DFT results

Crystal, Symmetry, Case, experimental value, Theory, Remark, Result
zincblende CdS(110) slab, "F-43m, No. 216", 10.3 Å film, "CdS (phase not stated): ionisation energy 6.7 eV (single crystal, (110) face, 1x1 surface)", PBEsol, -, ionization potential 5.9 eV
orthorhombic TiSiO4(100) slab, "Cmmm, No. 65", 12.6 Å film, -, PBE, -, calculated energy band gap 1.4 eV
rock-salt CsBr, Fm-3m, -, "CsBr (CsCl structure, Pm-3m): Debye temperature 149 K (298 K, from elastic constants, from room-temperature elastic constants); CsBr (CsCl type, Pm-3m): longitudinal speed of sound 2.491 km/s (single crystal, 286 K, Hill average of single-crystal constants, ultrasonic pulse), transverse speed of sound 1.408 km/s (single crystal, 298 K, Hill average of single-crystal constants, ultrasonic pulse)", PBE+D4, -, polycrystalline longitudinal sound velocity 2.266 km/s; S-wave velocity of the polycrystalline material 1.209 km/s; θD from the mean sound velocity 110.2 K
orthorhombic Zn2Cd2Se3S, "Fmm2, No. 42", -, -, PBEsol, -, incompressibility 61 GPa
rhombohedral GeSb2Te4, "R-3m, No. 166", -, "a = 4.25, c = 41 Å (trigonal), density 6.467 g/cm³ (stable, layered, calculated from lattice parameters)", PBEsol, -, unit-cell edge length a 4.246 Å; c-axis lattice parameter 38.82 Å; ρ_calc 6.793 g/cc; average nearest-neighbor distance ⟨dNN⟩ 2.982 Å; minimum atomic pair distance r_min 2.933 Å
rhombohedral Al9Sr5, "R-3m, No. 166", "neutral Al monovacancy (11-fold site), 28-atom cell, Sr-rich", -, MACE-MPA-0 (machine-learned potential), -, defect formation energy 1.0 eV
orthorhombic MoW3S8, "Pmm2, No. 25", "neutral Mo antisite on the S site (site 3 of 4), 24-atom cell", -, rev-vdW-DF2, -, total spin moment ms of the cell 2 Bohr magnetons; largest atomic spin magnetic moment 1.648 Bohr magnetons
InGaS3, R32, "Cd substituting for In, 1 in 6", undoped InGaS3 (P61): band gap 2.73 eV (imaging spectroscopic ellipsometry), PBEsol, doubtful, calculated widest band gap in the vicinity of the Fermi level 0.409 eV; calculated occupied-unoccupied gap 0.000 eV
hexagonal InCuS2, "P63/mmc, No. 194", "Ni replacing Cu, 1 in 8", -, r2SCAN+rVV10, doubtful: it includes the strain energy of another functional's geometry, energy of substitution 1.1 eV
Zr4N4Cl3Br, -, freestanding sheet, -, HSE06@PBE, doubtful, ionization potential 7.2 eV
monoclinic AlGa3N3P, "Cm, No. 8", -, -, r2SCAN+rVV10, -, formation energy from the elements -0.6 eV per atom
orthorhombic CdCl2(001) slab, "Pnnm, No. 58", 3.9 Å film, -, LDA, -, ionization potential 8.0 eV